Computed values

Within DFT-r2SCAN, palladium boride (Pd2B) (Pnnm) (-2.4% uniaxial strain along [010], other dimensions held) is found to have a N(E) within ~0.2 eV of E_F of 0.257 states/eV per atom, an E_strain of 5.904 meV per atom and a tension-positive uniaxial stress of -6.204 GPa.

lanthanum ruthenium carbide (LaRuC2) (Amm2) was studied in RPA@r2SCAN, where its ΔE_f equals -0.14 eV atom⁻¹.

Within DFT-r2SCAN, Li4Sr4As3P (Pm) (at 1 GPa) (remark: doubtful: the cell isn't fully relaxed) is found to have a harmonic mean of the directional hole effective masses of 0.356 m0.

the Pd-Cu-Sn compound Pd2CuSn (Fm-3m) (at 4 GPa) was studied in RPA@r2SCAN, where its enthalpy difference with respect to the P4/mmm structure equals -29.65 meV per atom.

Measurements on unstrained C2H8FN4O4P (Cc) find a volume of 9.40 Å³/atom (120 K, diffraction). Within r2SCAN+D3(BJ), C2H8FN4O4P (Cc) (-0.8% uniaxial strain along [001]) is found to have a V/N of 9.1 Å³/atom.

hafnium zirconium selenide (HfZrSe10) (Amm2) (-2.4% biaxial strain in the (001) plane) was studied in rVV10, where its calculated bandgap energy equals 0.00 eV.

Cs2KMoBrCl5 (I4mm) was studied in BLYP, where its calculated bandgap energy equals 1.48 eV.

Within DFT-r2SCAN, Zr2SiC (P6_3/mmc) (+1% biaxial strain in the (0001) plane, other dimensions held) is found to have a N(E) within ~0.2 eV of E_F of 0.375 states/eV per atom, an E_strain of 3.590 meV per atom and a direction-averaged in-plane stress σ_ip (positive for tension) of 3.412 GPa.

K4CuAgSbBi (Cm) (+1.5% uniaxial strain along [001]) was studied in DFT-r2SCAN, where its V/N equals 34.3 Å³/atom.

Within DFT-r2SCAN, Ag2TlSe2 (I4/mmm) is found to have a mass per unit volume of 7.810 g/cm3, an average nearest-neighbor distance ⟨d_NN⟩ of 2.856 angstrom, a cell parameter a of 4.116 angstrom, a cell parameter along the c axis of 14.51 angstrom and a mean distance between the silver site and the 8 closest atoms of 2.808 angstrom.

Within DFT-HSE06, In4Ga3P6Sb (R3m) is found to have a V/N of 24.6 Å³/atom.

Within DFT (LDA), Ba3Nb2SnO9 (P-3m1) (+2% biaxial strain in the (10-10) plane) is found to have a calculated bandgap energy of 0.00 eV.